DFT results

SrCrO4 (P21/c) (on the r2SCAN structure) was studied in TASK, where its calculated direct band gap equals 3.41 eV.
Within vdW-DF-cx, α-As2Te3 is found to have a calculated direct band gap of 0.40 eV. In the lab, it shows a band gap of 1.0 eV (monoclinic, 0 K).
InCl3 (C2/m) was studied in PBE, where its calculated direct band gap equals 3.61 eV.
Within r2SCAN0, Ag4V2O7 (Pbca) (based on the r2SCAN crystal structure) is found to have a calculated direct band gap of 3.76 eV.
KAg2SbS4 (I-42m) was studied in RPBE, where its calculated direct band gap equals 1.16 eV.
stannite-type Cu2CoSnS4 (based on the r2SCAN crystal structure) was studied in B3LYP, where its calculated direct band gap equals 1.90 eV.
Within CAM-B3LYP, Tl2CeP2S7 (P2_1/c) (geometry from r2SCAN plus rVV10 nonlocal correlation) is found to have a calculated direct band gap of 5.97 eV.
CaTa4O11 (P6_322) was studied in r2SCAN+rVV10, corrected for spin-orbit coupling, where its calculated direct band gap equals 4.06 eV. Experimentally, it has a band gap of 4.5 eV (optical transmission).
orthorhombic SiSe2 (Ibam) was studied in HSEsol, where its calculated direct band gap equals 2.94 eV.
Within LC-ωPBE, chalcopyrite CuGaS2 (based on the r2SCAN crystal structure) is found to have a calculated direct band gap of 7.01 eV. When CuGaS2 (I-42d) is measured, the band gap is 2.33 eV.
Cs2CdGe3S8 (P2_12_12_1) was studied in PBE+D3, where its calculated direct band gap equals 2.25 eV. Experimentally, it has a band gap of 3.38 eV (orthorhombic).
CsPbI2Br (Pnma) (geometry from r2SCAN plus rVV10 nonlocal correlation) was studied in HSE06 with spin-orbit coupling, where its calculated direct band gap equals 1.29 eV.